Nb5W3 (P4/mmm) | GGA-PBEsol (remark: without LO-TO splitting) | highest Γ-point phonon frequency 253 cm^-1
Pd₄Bi₃ (I4/mmm, No. 139) | r²SCAN (remark: without LO-TO splitting) | highest Γ-point phonon frequency 131 cm^-1
Nb₄Ru₅Ir (P1̄, No. 2) | PET-OMAD-S (machine-learned potential) (remark: without LO-TO splitting) | highest Γ-point phonon frequency 246 cm^-1
Sr2IrO3 (Immm) | GGA-PBEsol (remark: without LO-TO splitting) | highest Γ-point phonon frequency 812 cm^-1
InGa₄P₂Sb₃ (R3m, No. 160) | MACE-MPA-0 (machine-learned potential) (remark: without LO-TO splitting) | highest Γ-point phonon frequency 336 cm^-1
Sb₂SeTe₂ (P1̄, No. 2) | rVV10 (remark: without LO-TO splitting) | highest Γ-point phonon frequency 168 cm^-1; vs expt.: Sb2SeTe2 (rhombohedral tetradymite-type, R-3m): highest zone-centre phonon 168 cm⁻¹ (300 K, polarised micro-Raman)
Sc₂Ru₃Al (Cmmm, No. 65) | GGA-PBEsol (remark: without LO-TO splitting) | highest Γ-point phonon frequency 315 cm^-1
Ag3Zn3Ga2 (C2/m) | PET-OMAD-S (machine-learned potential) (remark: doubtful: it relaxed to a cell whose proportions differ from the given one's by over 8%; without LO-TO splitting) | highest Γ-point phonon frequency 203 cm^-1
PtPd6Au2 (C2/m) | MACE-MPA-0 (machine-learned potential) (remark: without LO-TO splitting) | highest Γ-point phonon frequency 178 cm^-1
BeCu2Br4 (I-42m) | PET-MAD-S 1.6 (machine-learned potential) (remark: without LO-TO splitting) | highest Γ-point phonon frequency 466 cm^-1
PdNi₂B (Cmcm, No. 63) | GGA-PBEsol (remark: without LO-TO splitting) | highest Γ-point phonon frequency 557 cm^-1
Zr₃NbAl₂C₂ (P3m1, No. 156) | GGA-PBEsol (remark: without LO-TO splitting) | highest Γ-point phonon frequency 601 cm^-1